{"formula": "InAlSe3 (indium aluminum selenide)", "sg": "No. 167", "case": "at p = 8 GPa", "xc": "HSE06", "theoretical E_g [eV]": 1.08}
{"formula": "tin monoxide", "case": "two-dimensional structure", "xc": "RPBE", "conduction band minimum below the vacuum level [eV]": 1.90}
{"formula": "TiSiC2", "sg": "P3m1", "xc": "PBE", "B_0 [GPa]": 175}
{"formula": "h-boron nitride", "sg": "No. 194", "xc": "GW (G₀W₀@LDA)", "theoretical E_g (direct) [eV]": 4.945, "lab value": "BN (hexagonal (layered), P63/mmc): smallest direct gap = 6.42 eV (film, 300 K, photocurrent excitation spectroscopy)"}
{"formula": "VNb2TaO8 (vanadium niobium tantalum oxide)", "sg": "No. 35", "case": "-0.5% equibiaxial strain in (001)", "xc": "PBEsol", "electronic DOS in a window of about ±0.4 eV centered on the Fermi energy [states/eV per atom]": 0.478, "spin polarisation near the Fermi level [%]": 28.25, "maximum spin magnetic moment on a single atom [μ_B]": 1.944, "energy difference ΔE with respect to the unstrained lattice [meV/atom]": 0.707, "direction-averaged in-plane stress σ_ip (positive for tension) [GPa]": -1.718}
{"formula": "C1 Hf4 N3", "sg": "No. 166", "xc": "PBE", "electronic DOS in a window of about ±0.2 eV centered on the Fermi energy [states/eV per atom]": 0.274}
{"formula": "intermetallic Zr3Au4", "sg": "No. 148", "xc": "SevenNet-0 (machine-learned potential)", "lowest optical phonon frequency at Γ (imaginary shown as negative) [cm-1]": 12.32}
{"formula": "TiNbC2 (titanium niobium carbide)", "sg": "No. 187", "xc": "PW91", "theoretical E_g [eV]": 0.00}
{"formula": "ordered CoGa0.5Al0.5", "sg": "No. 123", "xc": "RPBE", "electronic DOS in a window of about ±0.2 eV centered on the Fermi energy [states/eV per atom]": 0.549, "average Fermi velocity [10⁵ m/s]": 2.473}
{"formula": "Cs6CoZnCl10 (cesium cobalt zinc chloride)", "sg": "No. 121", "case": "at p = 1.5 GPa", "xc": "PBEsol", "a-axis lattice constant [Å]": 8.830, "c lattice constant [Å]": 14.02, "density [g/cc]": 3.877, "average distance from each atom to its closest neighbor [Å]": 2.728, "shortest Cs nearest-neighbour distance [Å]": 3.291, "maximum first-shell bond length around cesium [Å]": 3.626}
{"formula": "gallium phosphide", "sg": "No. 166", "case": "-1.6% equibiaxial strain in (10-10)", "xc": "GFN1-xTB (tight binding)", "energy difference ΔE with respect to the unstrained lattice [meV/atom]": 4.939, "direction-averaged in-plane stress σ_ip (positive for tension) [GPa]": -2.149}
{"formula": "intermetallic Zr3Mn3Bi2", "sg": "No. 155", "xc": "PBE", "theoretical E_g [eV]": 0.00}